| Compound | Symmetry | Case | Method | Remark | Result | measured |
|---|---|---|---|---|---|---|
| Y2Ir3PdGa4 | C222 | - | mBEEF | - | density of states within about 0.4 eV of the Fermi energy 0.514 states/eV per atom | - |
| (112̄0)-oriented ilmenite-type ZnSnO₃ surface | - | 8.0 Å thick | GGA-PBEsol | - | theoretical minimum direct band gap 1.431 eV | bulk ZnSnO3 (R-3): optical gap = 3.7 eV (at an unstated temperature, by optical absorption) |
| (100)-oriented CaInAs surface | P4/nmm, no. 129 | 12.5 Å thick | PET-OMAD-S (machine-learned potential) | - | surface energy γ 0.74 J/m² | - |
| (0001)-oriented Ba₂Ca₇ surface | P3̄1m, no. 162 | 9.7 Å thick | r²SCAN | - | work function Φ 2.86 eV | - |
| Zr₂VFe₃ | P6₃/mmc, no. 194 | - | r²SCAN | doubtful | volume per atom 15.4 A^3/atom | - |
| ZrCuGe₂ | P4/nmm, no. 129 | nickel substitutional on copper, 1 in every 8 substituted | SevenNet-0 (machine-learned potential) | - | substitution energy -0.57 eV | - |
| Mg₂VO₃ | C2/m, no. 12 | neutral oxygen vacancy (next to 3 Mg and 3 V), 48-atom simulation cell, with respect to the elemental phases | HSE | doubtful: it includes the strain energy of another functional's geometry | E_f 6.20 eV | - |
| Mg₅ZnSc₃As₆ | R3, no. 146 | - | r²SCAN | - | D_calc 4.130 g/cm^3; mean nearest-neighbour distance 2.593 angstrom; unit cell dimension a 7.110 angstrom; unit-cell edge length c 21.25 angstrom; average distance d_avg from Mg to the 4 nearest atoms 2.663 angstrom; average distance d_avg from Zn to the 4 nearest atoms 2.581 angstrom | - |
| (112̄0)-oriented LaNbSi₃ surface | P6₃/mmc, no. 194 | 9.3 Å thick | r²SCAN | - | work function Φ 4.26 eV | - |
| Ge₅Te₆ | C2/m, no. 12 | indium substitutional on germanium (site 2 of 3), 1 in every 15 substituted | PET-OMat-S (machine-learned potential) | doubtful: it includes the strain energy of another functional's geometry | substitution energy -0.51 eV | - |
| (010)-oriented LaIrAl surface | Pnma, no. 62 | 8.5 Å thick | r²SCAN | - | work function Φ 2.85 eV | - |
| Sn7Ge4Si | P3m1 | neutral Ge vacancy (site 3 of 4), 36-atom cell | optB86b-vdW | - | density of states within about 0.4 eV of the Fermi energy 0.254 states/eV per atom | - |
| Ba₂MgZn₃Ga₄ | C222, no. 21 | cobalt substitutional on zinc (5-fold site), 1 in every 9 substituted | PET-OMat-S (machine-learned potential) | - | substitution energy 0.66 eV | - |
| Y₅Bi₄S | I4/m, no. 87 | neutral yttrium vacancy (next to 4 Bi and 2 S), supercell of 30 atoms | r²SCAN | - | density of states within about 0.4 eV of the Fermi energy 0.180 states/eV per atom | - |
| Cu₂MnZrS₄ | Fmm2, no. 42 | neutral interstitial hydrogen, 32-atom simulation cell, with respect to the elemental phases | GGA-PBEsol | - | E_f 0.36 eV | - |
| Pt₂CuIn | I4/mmm, no. 139 | neutral antisite copper on the platinum sublattice, 32-atom simulation cell, with respect to the elemental phases | OFR2 | doubtful: it includes the strain energy of another functional's geometry | E_f 0.74 eV | - |
| (110)-oriented Al₂SiTe surface | I4̄2d, no. 122 | 18.9 Å thick | optB88-vdW | - | theoretical bandgap 0.74 eV | - |
| (101̄0)-oriented Sr₂Cu₃Al₆ surface | P6̄2m, no. 189 | 20.1 Å thick | GGA-PBEsol | - | work function Φ 3.05 eV | - |
| MgAu₆Ge | P4/mmm, no. 123 | - | r²SCAN | doubtful: the k-mesh, or the interpolation on it, may be too coarse | unit cell dimension a 4.079 angstrom; unit-cell edge length c 8.459 angstrom | - |
| Ir | I4/mmm, no. 139 | substitutional rhenium, 1 in every 36 substituted | HSE | - | density of states within about 0.4 eV of the Fermi energy 0.691 states/eV per atom | - |
| FeAlGe | P4₂/mmc, no. 131 | gallium substitutional on aluminum, 12.5% Ga-doped | r²SCAN | - | density of states within about 0.4 eV of the Fermi energy 0.606 states/eV per atom | - |
| TaCu3Zn2 | P4/mmm | neutral H interstitial, 24-atom cell | r²SCAN | - | density of states within about 0.4 eV of the Fermi energy 0.344 states/eV per atom | - |
| (101̄0)-oriented wurtzite BP surface | - | 16.5 Å thick | HSE06@PBE | - | ionization potential 5.29 eV | - |
| PbSnS₂ | P1, no. 1 | germanium substitutional on tin (site 3 of 3), 1 in every 6 substituted | r²SCAN | - | theoretical largest eigenvalue gap in the neighborhood of the Fermi level 0.286 eV; theoretical energy separation between the highest filled and lowest empty states 0.286 eV | undoped PbSnS2 (Pnma): optical gap = 1.05 eV |